Hf2Ta2C3 [C2/m]
functional: GGA-PBEsol
V/N: 13 Å3/atom

Hf2MnOs [Fm-3m]
functional: r²SCAN
bulk modulus B0: 170 GPa

CsZr2N3 [I4/mmm]
functional: HSE
net magnetic moment μ: 0.0 Bohr magnetons per atom

W8N12H [Cm], non-spin-polarized
functional: r²SCAN
mass per unit volume: 12.45 g cm⁻³
energy of cohesion: 6.41 eV/atom
total DOS at the Fermi energy: 0.165 per eV per atom

Ta4SeS7 [P-3m1], (0001) facet
functional: r2SCAN+rVV10
E_surf: 0.2 J/m2

Sc6Zr21C26 [Fm-3m]
functional: r²SCAN
remark: the magnetic order is undecided
maximum on-site magnetic moment: 0.03 μB
net magnetization: 0.02 T
Fermi-level spin polarization magnitude: 10 %

NaHfPd6 [P4/mmm], (201) facet
functional: r²SCAN
vacuum work function: 4.1 eV

TlAgCd2Se4 [Pmn21]
functional: r2SCAN+rVV10
bulk modulus B0: 51 GPa

Nb3Cu2Tl2 [I4/mmm]
functional: r²SCAN
formation energy: 0.1 eV/atom

CrTc9As19Te [Pm]
functional: r2SCAN+rVV10
mass per unit volume: 7.77 g cm⁻³
formation energy ΔEcp relative to the most competing phases: 56 meV atom⁻¹
energy of cohesion: 4.39 eV/atom
total DOS at the Fermi energy: 0.35 per eV per atom

RbLaGeSeS3 [P21]
functional: a learned potential, on slabs that it relaxed and DFT didn't
area-weighted surface energy of the Wulff shape (MLIP-relaxed slabs, no DFT relaxation): 0.36 J/m2
Wulff area fraction of the main facet family from slabs relaxed with a machine-learning potential but not with DFT: 42 %
Wulff shape flatness (MLIP-relaxed slabs, no DFT relaxation): 2.23
equilibrium morphology elongation (slabs optimised with an ML potential, not with DFT): 1.08
Wulff shape sphericity (MLIP-relaxed slabs, no DFT relaxation): 0.82

NaHf2N3 [Fddd]
functional: r²SCAN
formation energy: -1.6 eV/atom

TiAgAu [Pnma]
functional: r²SCAN
V/N: 17 Å3/atom

Ga2SnO4 [Ama2]
functional: HSE
net magnetic moment μ: 0.0 Bohr magnetons per atom

K7LiPb8O12 [R3], (10-11) surface
functional: r²SCAN
E_surf: 0.4 J/m2

Li3Rh4AgCd4Sn4 [P-42m]
functional: r2SCAN+rVV10
remark: the magnetic order is undecided
net magnetic moment μ: 0.0 Bohr magnetons per atom

CsGaTe2 [C2/c]
functional: r2SCAN+rVV10
V/N: 39 Å3/atom
observed: volume 38.40 Å³/atom (diffraction)

Nb4Mo4PdHg3 [C2/m]
functional: r²SCAN
formation energy: 0.0 eV/atom

half-Heusler yttrium platinum antimonide, (100) facet
functional: r²SCAN
semilocal ionisation potential IP = E_vac − EV: 3.89 eV
EA (semi-local DFT): 3.43 eV

U2Co3Be [P63/mmc], (10-12) facet, non-spin-polarized
functional: GGA-PBEsol
vacuum work function: 3.7 eV

InAlN2 [Pna21]
functional: r2SCAN+rVV10
net magnetic moment μ: 0.0 Bohr magnetons per atom

SnGeSi2 [I-42d]
functional: r2SCAN+rVV10
shear modulus: 51 GPa
Young's modulus of elasticity: 125 GPa

PdTa4Te4 [Pbam]
functional: rev-vdW-DF2
net magnetic moment μ: 0.0 Bohr magnetons per atom

SrBi2O4 [C2/m], orbitals: Bi O Sr
functional: r2SCAN+rVV10
Sr d character at the conduction band minimum of the free-standing monolayer: 2 %